First-principles data

Formula & Space group & System & Theory & Remark & Result & lab value \\
\hline
InGaSSe2 & Cc & -0.5% biaxial strain in the (010) plane & DFT-HSE06 & - & calculated smallest direct gap 2.122 eV & - \\
Y3Ag2Al & P4/mmm & - & SevenNet-l3i5 (machine-learned potential) & - & shear modulus (Hill average) 22.25 GPa; Young's modulus (Hill average) 60.19 GPa; elastic constant C11 82.89 GPa; elastic constant C12 56.65 GPa; elastic constant C13 61.67 GPa; elastic constant C33 87.42 GPa & - \\
cotunnite-type PbBr2 & - & at 4 GPa & DFT-PBEsol & - & elastic Debye temperature 155.5 K & - \\
CuNCO & P21/m & - & rev-vdW-DF2 & - & volume 13.7 Å³/atom & - \\
BiO2 & C2/c & -0.8% uniaxial strain along [100] & PET-OMat-S (machine-learned potential) & - & lowest optical phonon at the zone centre (negative if imaginary) 50.61 cm⁻¹ & - \\
chalcopyrite MgGeAs2 & - & - & DFT (LDA) & - & highest zone-centre vibration of the computed cell 295.2 cm⁻¹ & - \\
chalcopyrite CdSnSb2 & - & +2.4% biaxial strain in the (100) plane, other dimensions held & DFT-r2SCAN & without LO-TO splitting & highest zone-center phonon 168 cm-1 & - \\
Al2Zr2Zn & I4/mmm & - & DFT-PBEsol & - & formation energy -0.30 eV/atom & - \\
Ga3In2As4Sb & Cm & - & SevenNet-0 (machine-learned potential) & - & formation energy -0.25 eV/atom & - \\
Zr2Pt2GaSb & I-42d & at 4 GPa & DFT-HSE06 & without LO-TO splitting & highest zone-center phonon 250 cm-1 & - \\
SrCaAg2P2 & P-3m1 & - & PET-MAD-S 1.6 (machine-learned potential) & - & volume 22.0 Å³/atom & - \\
Sr2RhAg & P4/mmm & - & DFT-r2SCAN & - & formation energy -0.19 eV/atom & - \\
LuCuNO & P4/mmm & - & PET-OMat-S (machine-learned potential) & - & bulk modulus 164 GPa & - \\
GaIn4P2As3 & Imm2 & +2% biaxial strain in the (001) plane & DFT-r2SCAN & - & longest distance from Ga to its first shell of neighbours 2.512 Å; strain normal to the (001) plane -2.113 % & - \\
ZrMo2B2 & I4/mmm & - & TM & - & volume 12.8 Å³/atom & - \\
Ga4TeS3 & P3m1 & - & PBEsol+D3(BJ) & - & volume 22.4 Å³/atom & - \\
Mo2RuNi & P4/mmm & - & DFT-r2SCAN & - & lowest optical phonon at the zone centre (negative if imaginary) 143.6 cm⁻¹ & - \\
HfSi4C5 & P3m1 & - & DFT-r2SCAN & - & formation energy -0.23 eV/atom & - \\
InGa2Al2As5 & I-4m2 & -3% uniaxial strain along [110] & DFT-HSE06 & - & volume 23.7 Å³/atom & - \\
NaLi3O2 & P-4m2 & - & HSEsol & - & calculated smallest direct gap 5.442 eV & - \\
Ca2SeF2 & I4/mmm & - & DFT-PBEsol & doubtful: it relaxed to a cell whose proportions differ from the given one's by over 8% & volume 17.1 Å³/atom & - \\
CdO & I4/m & +3.6% uniaxial strain along [100] & DFT-r2SCAN & - & volume 19.3 Å³/atom & unstrained CdO (Fm-3m): volume 12.95 Å³/atom (diffraction) \\
CaPS3 & R-3 & - & SG4 & - & mean electronic relative permittivity 4.652; long-wavelength refractive index (mean over directions) 2.157; birefringence (extraordinary less ordinary index) -0.319 & - \\
VMoS4 & Pm & - & r2SCAN+D3(BJ) & - & density 4.413 g/cm³; mean distance to the nearest neighbour 2.353 Å; lattice constant a 5.505 Å; lattice constant b 3.169 Å; lattice constant c 6.217 Å; β of the conventional cell 107.3 ° & - \\
LaPdPt4 & Cmmm & - & DFT-PBEsol & - & lowest optical phonon at the zone centre (negative if imaginary) 46.55 cm⁻¹ & - \\
Ge2Nb4GaSiSb4 & I-42m & - & PET-OMat-S (machine-learned potential) & - & transverse speed of sound in a polycrystal 3.021 km/s; elastic Debye temperature 372.4 K & - \\
TaFePtPd & I-4m2 & +1% biaxial strain in the (001) plane & MS1 & - & magnetic moment 0.50 μB/atom & - \\
NaScTi2O6 & R3 & - & DFT-PBEsol & doubtful & electron effective mass 1.63 m_e & - \\
Ag2CaCl4 & C2/m & - & DD-RSH-CAM & - & calculated smallest direct gap 5.754 eV & - \\
Ba4Te3O & Pm-3m & - & DFT-PBEsol & without LO-TO splitting & highest zone-center phonon 132 cm-1 & - \\
La3Bi6SbAs2 & C2/m & +1% biaxial strain in the (010) plane & MVS & - & density of states within about 0.4 eV of the Fermi level 0.556 states/eV per atom & - \\
CsRb2MgBr5 & Immm & - & PET-OMat-S (machine-learned potential) & - & volume 38.9 Å³/atom & - \\